According to GGA-PBEsol, NiCu2Sn4 (space group C2/m, No. 12) has a density of states within about 0.2 eV of the Fermi energy of 0.350 states/eV per atom.
At the r²SCAN level, the (1 0 1) surface of Co5Si (space group P4/mmm, No. 123) (9.9 Å film) shows a density of states within about 0.2 eV of the Fermi energy of 0.743 states/eV per atom, a spin polarisation near the Fermi level of -60.26 % and a maximum spin magnetic moment on a single atom of 2.117 Bohr magnetons.
At the SCAN level, Ru replacing Ir (site 1 of 3) in La2Ir4InGa3 (space group P-4m2, No. 115) (25% Ru) shows a density of states within about 0.4 eV of the Fermi energy of 0.494 states/eV per atom.
At the HSE level, a neutral Rh vacancy (12-fold site) in Ce4Rh12Si (space group Im-3m) (34-atom cell, from the pure elements) (remark: doubtful: it includes the strain energy of another functional's geometry) shows a formation energy E_f of 1.80 eV.
According to SOGGA, Ba2CaAu (space group R3m) has a density of states within about 0.2 eV of the Fermi energy of 1.192 states/eV per atom and a ⟨vF⟩ of 2.176 10⁵ m/s.
According to r²SCAN, VFe2C (space group Pna21, No. 33) (remark: doubtful) has a net magnetic moment μ of 0.86 μB/atom.
At the r2SCAN+rVV10 level, the (1 0 0) surface of Mg4NiO5 (space group C2/m, No. 12) (8.6 Å film) (remark: doubtful: it includes the strain energy of another functional's geometry) shows a surface energy γ of 3.62 J/m².
At the PET-OMat-S (machine-learned potential) level, a neutral Se vacancy in LaYSeS (space group R3m, No. 160) (28-atom cell, from the pure elements) shows a formation energy E_f of 4.17 eV.
At the GGA-PBEsol level, CdZn4Se3Te2 (space group Imm2, No. 44) shows an electron effective mass m* of 0.07 m₀.
According to GGA-PBEsol, the (1 0 0) surface of NdIrSi3 (space group I4mm, No. 107) (6.3 Å film) has a surface energy γ of 1.50 J/m².
According to MN12-SX, monoclinic Cu2GeS3 (space group Cc, No. 9) has a computed VBM–CBM gap of 1.24 eV. As measured, Cu2GeS3 (Cc) has a band gap of 1.59 eV (exciton photoluminescence).
At the LDA level, neutral As on the Al site (next to 4 As) in In5Al2As6Sb (space group Cm, No. 8) (28-atom cell, from the pure elements) (remark: doubtful: it includes the strain energy of another functional's geometry) shows a formation energy E_f of 2.06 eV.
At the r²SCAN level, MoBr4 (space group C2/m, No. 12) shows a computed HOMO-LUMO gap of 0.000 eV.
At the HSE level, the (1 1 0) surface of Sc3AuAl2 (space group P4/mmm, No. 123) (9.6 Å film) shows a work function φ of 3.79 eV.
According to LDA, the (1 0 1) surface of Sc2O (space group I41/amd, No. 141) (11.9 Å film) has a density of states within about 0.2 eV of the Fermi energy of 1.010 states/eV per atom.
At the PET-OMat-S (machine-learned potential) level, RhPd4 (space group R-3m, No. 166) shows a c44 of 43.87 GPa, a Poisson's ratio (Voigt–Reuss–Hill average) of 0.359, a polycrystalline longitudinal sound velocity of 4.511 km s⁻¹, a shear sound speed (polycrystalline) of 2.116 km s⁻¹ and an elastic Debye temperature θD of 287.3 K.
At the mBEEF level, N replacing C (site 1 of 2) in ordered Ge0.5Si5.5C (space group Cm, No. 8) (1 in 6) shows a density of states within about 0.4 eV of the Fermi energy of 0.065 states/eV per atom.
According to vdW-DF2, the (11-20) surface of ScAgSn (space group P-6m2, No. 187) (9.3 Å film) has a work function φ of 4.60 eV.
According to rev-vdW-DF2, C2Sn5Pb (space group Pmm2, No. 25) has a computed VBM–CBM gap of 0.00 eV.
According to PET-OMat-S (machine-learned potential), Hf2MnO3 (space group P-62c, No. 190) has an atomic volume of 12.4 Å3/atom.
At the PBEsol+DMFT level, Ta replacing Mo in IrMoO5 (space group Amm2, No. 38) (1 in 4) shows a maximum dynamically screened moment of a d shell in the paramagnetic state of 0.115 Bohr magnetons and a largest instantaneous d-shell moment m_inst of 1.580 Bohr magnetons.
At the HSE level, the (1 0 0) surface of ordered TlBr0.8I0.2 (space group C2/m, No. 12) (13.5 Å film) shows a computed VBM–CBM gap of 3.22 eV.
According to r2SCAN+rVV10, the (10-10) surface of Zr3Co2PdAl3 (space group P-62m, No. 189) (12.0 Å film) has a work function φ of 3.91 eV.
At the PET-OMat-S (machine-learned potential) level, the (1 1 1) surface of Ca8Rh (space group Fm-3m, No. 225) (6.4 Å film) shows a surface energy γ of 0.30 J/m².